Computed values

Co2Si (Pnma, no. 62) | DFT (PBE) | N(E) within ~0.4 eV of E_F 0.972 states/eV per atom | spin polarization near the Fermi level -7.84 % | max. atomic spin moment m_s 0.421 Bohr magnetons
MoWN2 (Pmm2, no. 25), Sb_W defect, on 1 of 8 sublattice sites | PET-OMAD-S (machine-learned potential) | ΔE_sub 3.20 eV
L11 CuNi, (10-10) slab, slab thickness = 5.0 Å | DFT (PBEsol) | work function Φ 4.87 eV
CuWTi (P3m1, no. 156) | RPBE | N(E) within ~0.4 eV of E_F 1.089 states/eV per atom
AlSc2 (P6_3/mmc, no. 194) | DFT (PBEsol) | N(E) within ~0.2 eV of E_F 1.311 states/eV per atom
Cu2Au (P-3m1, no. 164), (11-20) slab, slab thickness = 5.4 Å | DFT (PBE) | work function Φ 4.74 eV
ScAg, (110) film, about 10 Å thick | DFT (PBE) | N(E) within ~0.2 eV of E_F 1.080 states/eV per atom
Ge2SSe, Al_Ge defect (next to 2 S and 1 Se) in a sheet, 12.5% Al substitution | DFT (PBE) (remark: doubtful: the moment doesn't fit the electron count, so bands are partly filled on this k-mesh) | M_tot per cell 0.555 Bohr magnetons | max. atomic spin moment m_s 0.130 Bohr magnetons
In4Li5 (P-3m1, no. 164), (11-20) slab, slab thickness = 7.1 Å | DFT (r2SCAN) | work function Φ 3.99 eV
Ni3Co3P4 (Pmm2, no. 25) | DFT (PBE) (remark: doubtful) | N(E) within ~0.4 eV of E_F 0.419 states/eV per atom
SnAgLi2 (Fm-3m, no. 225), neutral v_Sn defect, supercell size: 32 atoms, reference: pure elements | PET-OMat-S (machine-learned potential) | formation enthalpy 0.87 eV
WMo3 (P4/mmm), (110) surface, 9.0 Å film | DFT (PBE) | surface energy γ 2.96 J m-2
InAgS2 (R-3m, no. 166), (11-20) slab, slab thickness = 5.7 Å | DFT (LDA) | ionization energy 4.90 eV
Zn2SrSb2 (P-3m1, no. 164), neutral v_Sr defect, 30-atom host supercell | DFT (PBEsol) | N(E) within ~0.4 eV of E_F 0.221 states/eV per atom
Fe, (0001) film, about 10 Å thick, with Co for the outermost Fe | DFT (PBEsol) (remark: doubtful) | N(E) within ~0.2 eV of E_F 1.065 states/eV per atom | spin polarization near the Fermi level -0.43 % | max. atomic spin moment m_s 1.514 Bohr magnetons
Nb2CN (Pnnm, no. 58) | DFT (PBE) | ρ 8.030 g/cm3 | mean nearest-neighbour (NN) spacing 2.210 Å | mean nearest-neighbour (NN) distance of nitrogen for a coordination number of 6 2.231 Å | mean nearest-neighbour (NN) distance of carbon for a coordination number of 6 2.220 Å
Li3Sb (Pm-3m, no. 221), (111) slab, slab thickness = 11.8 Å | DFT (LDA) | mean nearest-neighbour (NN) spacing 2.847 Å | z_max − z_min of the slab's atomic positions 9.432 Å | smallest interatomic separation 2.816 Å
Zr2TiHfO8 (C222, no. 21) | DFT (PBE) | mean nearest-neighbour (NN) distance of titanium for a coordination number of 6 1.998 Å
Al3GaZn2O8 (Cm, no. 8), neutral v_O defect (site 4 of 8), supercell size: 28 atoms, reference: pure elements | SevenNet-0 (machine-learned potential) | formation enthalpy 3.99 eV
K4ZnAs2 (R-3m), (11-20) surface, 5.7 Å film | PBE0@PBE | calculated min. direct gap 1.734 eV
MoTiN2 (P-6m2, no. 187), W_Ti defect, on 1 of 9 sublattice sites | DFT (PBEsol) | N(E) within ~0.4 eV of E_F 0.473 states/eV per atom
RuCoAl12 (Amm2), neutral Al vacancy (next to 9 Al and 2 Ru), 28-atom cell, from the pure elements | PET-MAD-S 1.6 (machine-learned potential) | formation enthalpy 1.31 eV
AlGaIn3Sb5 (Cm, no. 8) | DFT (LDA) (remark: doubtful: the k-points may have missed a band edge, or a crossing of bands) | calculated HOMO-LUMO energy gap ΔE_HL 0.017 eV
Ga2Ca (P6_3/mmc, no. 194) | DFT (PBE) | a 4.520 Å | unit-cell edge length c 7.381 Å | ρ 4.566 g/cm3 | mean nearest-neighbour (NN) spacing 2.799 Å | smallest interatomic separation 2.688 Å; vs experimental value: a = 4.471, c = 7.392 Å (Guinier powder XRD)